DFT results

| compound | symmetry | case | theory | remark | result | lab value |
|---|---|---|---|---|---|---|
| Mn3Co3Ni4 | P4mm | - | WC | - | magnetic moment 1.1 μB/atom | - |
| CdSb-type ZnSb | - | - | GGA-PBEsol | - | density 6.526 g/cm³; mean distance to the nearest neighbour 2.638 Å; lattice constant a 6.155 Å; lattice constant b 7.674 Å; lattice constant c 8.064 Å; mean distance from the Sb site to its 5 nearest neighbours 2.738 Å | density 6.41 g/cm³, a = 6.162 Å (orthorhombic ZnSb, single crystal, 9 K, single-crystal XRD, on the paper's own axes) |
| Ni3Al | Fm-3m | at 12 GPa | GGA-PBEsol | without LO-TO splitting | highest zone-center phonon 367 cm-1 | - |
| NiAu2CdZn4 | R-3m | - | MACE-MPA-0 (machine-learned potential) | - | formation energy -0.1 eV/atom | - |
| GeSiO4 | C222_1 | +2% uniaxial strain along [001] | HSE06@PBE | - | theoretical smallest direct gap 6.144 eV | - |
| In2GaSb3 | Imm2 | - | PET-OMat-S (machine-learned potential) | - | lowest optical phonon at the zone centre (negative if imaginary) 35.81 cm⁻¹ | - |
| Mn2SeTe | P-6m2 | +1% biaxial strain in the (11-20) plane | revPBE | - | magnetic moment 0.0 μB/atom | - |
| rock-salt CdS | Fm-3m | started as rocksalt | PET-OMAD-S+D3(BJ) (machine-learned potential) | - | energy relative to the zinc blende structure 19.40 meV/atom | - |
| SiPdGe | P4/nmm | - | PW91 | - | volume 17 Å³/atom | - |
| Cr2VAs2I2 | C2/m | - | GGA-PBEsol | - | magnetic moment 1.3 μB/atom | - |
| SnSi2Ge3 | I-4m2 | - | GGA-PBEsol | without LO-TO splitting | highest zone-center phonon 383 cm-1 | - |
| Pb2SnSe3 | P-3m1 | at 2 GPa | B3LYP | - | theoretical smallest direct gap 1.008 eV | Pb2SnSe3 (alloy, Fm-3m): band gap 0.1 eV (film, doped, 2 K, infrared Landau-level magneto-spectroscopy) |
| Sc4YN5 | C2/m | - | SevenNet-l3i5+D3(BJ) (machine-learned potential) | - | volume 12 Å³/atom | - |
| CdZn3Se4 | P-43m | - | GGA-PBE | - | volume 25 Å³/atom | - |
| W3Mo5N8 | P-6m2 | at 20 GPa | TPSS | - | theoretical band gap 0.0 eV | - |
| Cd2ZnS2Se | P3m1 | - | GGA-PBE | - | lattice constant a 4.129 Å; lattice constant c 10.24 Å; density 4.756 g/cm³; mean distance to the nearest neighbour 2.484 Å | - |